First-principles data

Compound, Space group, Case, Functional, Calculated band gap [eV], experimental value
InAgO, P4/mmm, on the lattice of InNaO, WC, 0.00, -
GaY3N4, #156, at 8 GPa, GW (G0W0@PBE), 1.44, -
InBAs2, #115, +4.5% biaxial strain in the (001) plane, DFT-r2SCAN, 0.00, -
NiCoMoSi3, #160, +1.6% biaxial strain in the (0001) plane, DFT-PBEsol, 0.00, -
LiOH, P4/nmm, +2% biaxial strain in the (001) plane, GW (G0W0@PBE), 7.45, -
VSiC2, #186, "-2.25% uniaxial strain along [1-100], other dimensions held", DFT-r2SCAN, 0.00, -
FePdPtNi, Pmmm, on the lattice of FeCoPtNi, DFT-PBE, 0.00, -
Sn2SeTe3, #156, -, rVV10, 0.00, -
polar orthorhombic hafnium(IV) oxide, #29, -2.4% biaxial strain in the (001) plane, DFT-PBE, 4.45, unstrained HfO2 (phase not stated): band gap 5.8 eV
Sb4Se5S, -, "2D slab, +0.8% uniaxial strain in its plane, at right angles to a shortest lattice vector", PBE0@PBE, 2.14, -
HfPbO2S, #123, at 12 GPa, DFT-PBEsol, 1.24, -
ZrPbO2Se, #123, at 10 GPa, DFT (LDA), 0.80, -
BiScO3, I4/mcm, -, RPBE, 1.05, -
MgNaCsSe2, #115, -, HSE06@PBE, 2.31, -
dilithium metasilicate (Li2SiO3), #36, -, DFT-PBEsol, 5.15, -
argentic fluoride (AgF2), #136, -, DFT (LDA), 0.00, "AgF2 (alpha-AgF2, Pbca): band gap 2.2 eV (ceramic, spectroscopic ellipsometry)"
Ag5CuSn2, Pm, +2% uniaxial strain along [010], DFT-r2SCAN, 0.00, -
trirutile lithium hexafluorotitanate, -, -, DFT-HSE06, 6.70, -
Y3Na3Se5S, #8, at 4 GPa, PBE0@PBE, 3.39, -
SrSnO3, P4/mbm, "+1.6% biaxial strain in the (001) plane, other dimensions held", PBEsol+D3, 0.87, unstrained SrSnO3 (Pnma): band gap 4.16 eV
SnFeOs2, #225, -, WC, 0.00, -
ReMoW2S8, #25, -, rev-vdW-DF2, 0.00, -
AlSc4N5, #166, +2% biaxial strain in the (0001) plane, DFT-r2SCAN, 0.52, -
Zn2SSe, #115, "+2.25% biaxial strain in the (001) plane, other dimensions held", DFT-r2SCAN, 2.01, -